orthorhombic K$_{2}$BePo$_{2}$ (Ibam)
functional: HSE06
calculated minimum direct band gap: 2.47 eV
calculated energy gap including spin-orbit interaction: 1.74 eV
calculated lowest direct energy gap with spin–orbit effects: 1.74 eV

triclinic C$_{19}$H$_{16}$N$_{4}$S (P$\bar{1}$)
functional: HSE06
calculated minimum direct band gap: 2.30 eV
calculated energy gap including spin-orbit interaction: 2.30 eV

tetragonal InPS$_{4}$ (P$\bar{4}$2c)
functional: r2SCAN+rVV10
calculated minimum direct band gap: 2.60 eV
expt.: InPS4 (I-4): band gap = 3.44 eV

triclinic C$_{34}$H$_{38}$N$_{4}$O$_{2}$ (P$\bar{1}$)
functional: HSE06
calculated minimum direct band gap: 1.78 eV
calculated energy gap including spin-orbit interaction: 1.74 eV

monoclinic N$_{3}$H (Cc)
functional: HSE06
calculated minimum direct band gap: 5.46 eV
calculated energy gap including spin-orbit interaction: 5.43 eV

monoclinic Cs$_{2}$CeHo$_{2}$S$_{6}$ (C2/m)
functional: r2SCAN+rVV10
remark: 4f levels left out
calculated minimum direct band gap: 1.48 eV

monoclinic Tl$_{2}$SrBe$_{2}$F$_{8}$ (C2)
functional: r2SCAN+rVV10
calculated minimum direct band gap: 5.29 eV
calculated energy gap including spin-orbit interaction: 4.79 eV

monoclinic YAu$_{2}$(SO$_{4}$)$_{4}$ (C2/m)
functional: HSE06
calculated minimum direct band gap: 2.08 eV
calculated energy gap including spin-orbit interaction: 1.94 eV

monoclinic C$_{2}$H$_{8}$ClNS (P2$_{1}$/c)
functional: HSE06
calculated minimum direct band gap: 5.99 eV
calculated energy gap including spin-orbit interaction: 5.99 eV

BaCaGeS4 (P21/m)
functional: r2SCAN+rVV10
calculated minimum direct band gap: 3.00 eV

BiMg2CrO6 (Cmcm)
functional: r2SCAN+U
calculated minimum direct band gap: 0.22 eV
calculated energy gap including spin-orbit interaction: 0.17 eV

cubic K$_{3}$MoF$_{6}$ (Fm$\bar{3}$m)
functional: HSE06
calculated minimum direct band gap: 3.63 eV

RbZn2(HPO4)(PO4) (P-1)
functional: HSE06
calculated minimum direct band gap: 6.00 eV
calculated energy gap including spin-orbit interaction: 5.96 eV

orthorhombic ordered Rb$_{3}$OBr$_{0.5}$Cl$_{0.5}$ (Cmmm)
functional: HSE06
calculated minimum direct band gap: 1.84 eV
calculated energy gap including spin-orbit interaction: 1.85 eV

cubic Tl$_{2}$CuRhF$_{6}$ (Fm$\bar{3}$m)
functional: r²SCAN
calculated minimum direct band gap: 0.84 eV
calculated energy gap including spin-orbit interaction: 0.54 eV

monoclinic SnSiSe$_{3}$ (P2$_{1}$/c)
functional: HSE06
calculated minimum direct band gap: 2.23 eV
calculated energy gap including spin-orbit interaction: 2.17 eV
calculated lowest direct energy gap with spin–orbit effects: 2.18 eV

triclinic C$_{34}$H$_{20}$CaO$_{8}$ (P$\bar{1}$)
functional: HSE06
calculated minimum direct band gap: 3.46 eV
calculated energy gap including spin-orbit interaction: 3.35 eV

orthorhombic Li$_{8}$As$_{2}$Se (Immm)
functional: HSE06
calculated minimum direct band gap: 1.84 eV
calculated energy gap including spin-orbit interaction: 1.84 eV

tetragonal NaPuCl$_{4}$ (P4/mmm)
functional: HSE06
calculated minimum direct band gap: 3.30 eV

orthorhombic Rb$_{2}$PtTeS (Imm2)
functional: HSE06
calculated minimum direct band gap: 2.63 eV
calculated energy gap including spin-orbit interaction: 1.87 eV
calculated lowest direct energy gap with spin–orbit effects: 2.41 eV

trigonal Ge$_{5}$As$_{2}$Te$_{8}$ (P$\bar{3}$m1)
functional: GW (G₀W₀@HSE06)
calculated minimum direct band gap: 0.35 eV
QP weight at the VBM: 0.78
QP weight at the CBM: 0.77

rhombohedral BiInO$_{3}$ (R3c)
functional: GW (G₀W₀@r2SCAN)
calculated minimum direct band gap: 4.74 eV
QP weight at the VBM: 0.76
QP weight at the CBM: 0.81
calculated energy gap including spin-orbit interaction: 4.07 eV
calculated lowest direct energy gap with spin–orbit effects: 4.30 eV

monoclinic FeInCrF$_{6}$ (C2)
functional: HSE06
calculated minimum direct band gap: 3.93 eV

trigonal CsRb$_{2}$I$_{3}$ (P$\bar{3}$m1)
functional: r2SCAN+rVV10
calculated minimum direct band gap: 4.41 eV
calculated energy gap including spin-orbit interaction: 4.10 eV

Ti5Te6Se2 (C2/m)
functional: HSE06
calculated minimum direct band gap: 0.09 eV

monoclinic Ta$_{12}$WO$_{33}$ (C2)
functional: HSE06
calculated minimum direct band gap: 4.14 eV
calculated energy gap including spin-orbit interaction: 3.74 eV
calculated lowest direct energy gap with spin–orbit effects: 4.12 eV

triclinic C$_{13}$H$_{21}$BrMgO (P$\bar{1}$)
functional: r2SCAN+rVV10
calculated minimum direct band gap: 4.32 eV

orthorhombic HfHCl$_{3}$ (Ima2)
functional: HSE06
calculated minimum direct band gap: 5.20 eV
calculated energy gap including spin-orbit interaction: 4.90 eV
calculated lowest direct energy gap with spin–orbit effects: 5.17 eV

Rb2PaNp3O12 (P1)
functional: r²SCAN
calculated minimum direct band gap: 1.15 eV
calculated energy gap including spin-orbit interaction: 0.80 eV

tetragonal K$_{4}$TlI$_{5}$ (I4/m)
functional: r2SCAN+rVV10
calculated minimum direct band gap: 3.75 eV
calculated energy gap including spin-orbit interaction: 3.23 eV

hexagonal BaHgO$_{2}$ (P6$_{3}$22)
functional: HSE06
calculated minimum direct band gap: 3.89 eV
calculated energy gap including spin-orbit interaction: 3.72 eV
calculated lowest direct energy gap with spin–orbit effects: 3.81 eV

trigonal Na$_{3}$RuO$_{5}$ (P3$_{1}$21)
functional: HSE06
calculated minimum direct band gap: 2.08 eV